Formula, Space group, System, Functional, Remark, Result, expt.
In₃Al₂P₅, "I-4m2, No. 119", -, DFT (PBEsol), -, CBM effective mass 0.16 m_e, -
Ni₅AuSn₂, "Amm2, No. 38", -, PET-OMat-S (machine-learned potential), -, E_form -0.11 eV atom⁻¹, -
Zn₃InGaO₆, "R3m, No. 160", -3% uniaxial strain along [0001], DFT (PBE), -, lattice parameter a 3.372 angstrom; c 40.79 angstrom; calculated density 5.913 g cm⁻³; mean distance to the closest neighbouring atom 1.985 angstrom; shortest center-to-vertex distance in the O coordination polyhedron 1.947 angstrom; longest O–X distance (X = first-shell neighbor) 2.218 angstrom, -
Ti2CdPb, Imma, -, PET-OMAD-S (machine-learned potential), -, incompressibility 95 GPa, -
wurtzite lithium fluoride, "P6₃mc, No. 186", at 6 GPa, DFT-LDA, -, computed minimum direct band gap 7.928 eV, LiF (Fm-3m) at ambient pressure: optical gap = 12.6 eV (lowest exciton)
gold sesquioxide, "Fdd2, No. 43", -, GLLB-SC, doubtful, reciprocal of the direction-averaged inverse hole effective mass 1.674 m_e, -
Ge₂N₂O, "Cmc2₁, No. 36", -, MACE-MPA-0 (machine-learned potential), -, volume per atom 14.2 Å^3/atom, volume = 13.68 Å³/atom (diffraction)
W₂S₃Se, "Cm, No. 8", at 2 GPa, PBE+D3(BJ), -, computed minimum direct band gap 1.475 eV, -
In₂GaN₂As, "Imm2, No. 44", -, DFT (PBEsol), -, Debye temperature ΘD from the average sound velocity 346.9 K, -
Hg2ZnTe3, C2, -1% biaxial strain in the (001) plane, DFT-LDA, -, reciprocal of the direction-averaged inverse hole effective mass 0.498 m_e, -
MgCoO₂, "Pmn2₁, No. 31", -, PET-OMat-S (machine-learned potential), -, G_VRH 36.63 GPa; modulus of elasticity (Hill average) 100.0 GPa, -
ScGe₂SbTe₅, "P3m1, No. 156", +0.8% uniaxial strain along [1-100], rev-vdW-DF2, -, strain energy Es 0.335 meV atom⁻¹; σ_uniaxial (tensile > 0) 0.480 GPa, -
Sn₂GeSiO₈, "Imm2, No. 44", -3.6% biaxial strain in the (001) plane, DFT (PBE), -, CBM effective mass 0.23 m_e, -
CdZnTe₂, "Pmm2, No. 25", +1% biaxial strain in the (001) plane, bond-order (force field), -, strain energy Es 1.052 meV atom⁻¹; average of the two in-plane principal stresses (tension taken as positive) 0.549 GPa, -
AgFeTaO4, P4322, -, r2SCAN meta-GGA, -, maximum spin magnetic moment on a single atom 3.620 μB, -
KAgH₂O₂, "Amm2, No. 38", at 6 GPa, DFT (PBE), -, volume per atom 11.8 Å^3/atom, -
Al₂ScN₃, "P3m1, No. 156", +4.5% uniaxial strain along [1-100], DFT (PBEsol), -, volume per atom 11.8 Å^3/atom, -
manganous iodide, -, "ultrathin sheet, on the lattice of CrI2", WC, -, CBM effective mass 0.82 m_e, -
MnRh, "Pm-3m, No. 221", +2% biaxial strain in the (001) plane, DFT (PBEsol), -, calculated density 9.659 g cm⁻³; mean distance to the closest neighbouring atom 2.603 angstrom; shortest center-to-vertex distance in the Rh coordination polyhedron 2.603 angstrom; longest Rh–X distance (X = first-shell neighbor) 2.603 angstrom; εzz (z normal to the (001) plane) -2.193 %, -
shandite Ni₃Pb₂S₂, -, -1% biaxial strain in the (0001) plane, r2SCAN meta-GGA, -, volume per atom 17.6 Å^3/atom, unstrained Ni3Pb2S2 (R-3m): volume = 17.51 Å³/atom (diffraction)
CdHg₃Br₈, "P-42m, No. 111", -, PBE+D3(BJ), -, volume per atom 33.2 Å^3/atom, -
NaBiO₂, "R-3m, No. 166", -, DFT (PBE), -, reciprocal of the direction-averaged inverse hole effective mass 2.159 m_e; relative energy vs. the P4mm polymorph 96.29 meV atom⁻¹, -
bismuth orthotantalate, "I4₁/amd, No. 141", -, MACE-MPA-0 (machine-learned potential), -, volume per atom 16.1 Å^3/atom, BiTaO4 (Pnna): volume = 13.72 Å³/atom (diffraction)
antiperovskite Sc₃InN, -, -0.5% biaxial strain in the (001) plane, MS2, -, mean density of states in a window of roughly ±0.2 eV centred on EF 0.487 states/eV per atom, -
BaPbSn2O6, Cm, -, r2SCAN meta-GGA, doubtful, reciprocal of the direction-averaged inverse hole effective mass 1.414 m_e, -
ScInAl₂O₆, "R3, No. 146", -, DFT (PBE), -, computed VBM–CBM gap 3.42 eV, -
Hf₂Zr₂SnO₁₀, "R-3m, No. 166", -, DFT (PBEsol), -, volume per atom 10.8 Å^3/atom, -
V2W2CN3, Pmm2, -1% biaxial strain in the (001) plane, DFT (PBEsol), -, longest W–X distance (X = first-shell neighbor) 2.160 angstrom; εzz (z normal to the (001) plane) 0.581 %, -
sodium octafluoroprotactinate, "I4/mmm, No. 139", +1.2% uniaxial strain along [001], r2SCAN+rVV10, -, strain energy Es 0.555 meV atom⁻¹; σ_uniaxial (tensile > 0) 1.153 GPa, -
InAl2PAs2, I-4m2, at 0.5 GPa, PW91, -, CBM effective mass 0.09 m_e, -
LuY₂N₃, "P-3m1, No. 164", -, DFT (PBEsol), -, calculated density 7.889 g cm⁻³; mean distance to the closest neighbouring atom 2.394 angstrom; lattice parameter a 3.396 angstrom; c 8.320 angstrom; mean distance between the lutetium site and the 6 closest atoms 2.373 angstrom, -
MoReS2Se2, P-6m2, -, PBE+D3(BJ), -, E_form -0.55 eV atom⁻¹, -